DFT results

AlTaO4 in #65 was studied in PET-OMAD-S (machine-learned potential), where its volume equals 10.3 Å³/atom. In experiments on AlTaO4 (C2/m), the volume is 11.73 Å³/atom (diffraction).
Within DFT-r2SCAN, Sn6S3SeTe2 in #12 is found to have a density of 5.717 g/cm³, a mean distance to the nearest neighbour of 2.861 Å, a lattice constant a of 22.38 Å, a lattice constant b of 4.253 Å, a lattice constant c of 7.312 Å and a β of the conventional cell of 107.5 °.
HfWO4 in Cmmm (-1% uniaxial strain along [001]) was studied in DFT-PBE, where its density of states within about 0.2 eV of the Fermi level equals 0.723 states/eV per atom, its energy relative to the unstrained cell equals 0.600 meV/atom and its uniaxial stress, positive in tension equals -1.874 GPa.
YLuO3 in #194 (-1.2% uniaxial strain along [0001]) was studied in MACE-MPA-0 (machine-learned potential), where its volume equals 14.7 Å³/atom.
W2Nb2SeTe7 in #6 was studied in DFT (LDA) (remark: doubtful: it includes the strain energy of another functional's geometry), where its formation energy equals -0.34 eV/atom.
Within WC, ordered In0.5Ga0.5Bi in #123 is found to have a density of states within about 0.2 eV of the Fermi level of 0.554 states/eV per atom and a mean Fermi velocity of 9.355 10⁵ m/s.
Within SevenNet-l3i5+D3(BJ) (machine-learned potential), KBiO2 in #99 (remark: doubtful: it relaxed to a cell whose proportions differ from the given one's by over 8%) is found to have an elastic constant C11 of 37.00 GPa, an elastic constant C12 of 86.26 GPa, an elastic constant C13 of 19.51 GPa, an elastic constant C33 of 26.76 GPa and an elastic constant C44 of 22.44 GPa.
spinel CdIn2O4 in Fd-3m (+1.5% uniaxial strain along [110], other dimensions held) was studied in CHGNet 0.3.0 (machine-learned potential), where its energy relative to the unstrained cell equals 1.570 meV/atom and its uniaxial stress, positive in tension equals 2.276 GPa.
Within DFT-PBE, ordered Ge0.75Sn0.25 in #115 is found to have an elastic constant C44 of 42.39 GPa, a Poisson's ratio (Hill average) of 0.229, a Vickers hardness (empirical estimate) of 5.197 GPa, a longitudinal speed of sound in a polycrystal of 4.340 km/s, a transverse speed of sound in a polycrystal of 2.573 km/s and an elastic Debye temperature of 283.2 K.
Within rigid-ion Morse (force field), AlSc3O6 in #146 (-1.5% uniaxial strain along [0001]) is found to have an energy relative to the unstrained cell of 1.905 meV/atom and a uniaxial stress, positive in tension of -3.712 GPa.
ScGaAlInO6 in #146 (-0.75% uniaxial strain along [0001]) was studied in DFT-HSE06, where its calculated band gap equals 5.09 eV.
Within MACE-MPA-0 (machine-learned potential), Ta2RuCo in #123 (remark: not the ground state) is found to have a lowest optical phonon at the zone centre (negative if imaginary) of -30.06 cm⁻¹.
ordered Ta0.4Nb0.6P in #187 was studied in PET-OMat-S (machine-learned potential) (remark: without LO-TO splitting), where its highest zone-center phonon frequency equals 401 cm-1.
Al3PAsSb in #156 was studied in DFT-PBE, where its bulk modulus equals 63 GPa.
wurtzite GaP in #186 was studied in DFT-PBEsol, where its lowest optical phonon at the zone centre (negative if imaginary) equals 74.52 cm⁻¹.
Within DFT-PBEsol, CoSi2 in #139 is found to have a volume of 11.7 Å³/atom. Experiment gives CoSi2 (Fm-3m) a volume of 12.87 Å³/atom (diffraction).
ordered Mg0.5Hg0.5F2 in #65 (+0.8% biaxial strain in the (100) plane) was studied in HSE06@PBE, where its calculated band gap equals 4.04 eV.
YPt2AlP in P4/nmm was studied in DFT-r2SCAN, where its volume equals 17.8 Å³/atom.
VTaCSi in #160 was studied in DFT-PBE, where its formation energy equals -0.41 eV/atom.
InGa2As2Bi in #156 was studied in PET-OMat-S (machine-learned potential), where its lowest optical phonon at the zone centre (negative if imaginary) equals 28.55 cm⁻¹.
Fe3Si in #221 was studied in DFT-PBE, where its density of states within about 0.2 eV of the Fermi level equals 0.745 states/eV per atom, its mean Fermi velocity equals 2.395 10⁵ m/s, its spin polarisation near the Fermi level equals -63.67 % and its largest spin moment on one atom equals 2.114 μB. In the lab, Fe3Si (DO3, Fm-3m) shows an ordered moment of 2.2 μB (for Fe, B site).
Sn2ZrGeS4Se4 in #5 was studied in DFT-r2SCAN, where its mean distance from the Zr site to its 4 nearest neighbours equals 2.486 Å.
Sr2Ca2Fe4Ge3 in #63 was studied in DFT-PBE, where its largest spin moment on one atom equals 2.130 μB.
Within GLLB-SC, Pb6CdZnSe8 in #10 is found to have a hole mass (harmonic mean over directions) of 0.256 m_e.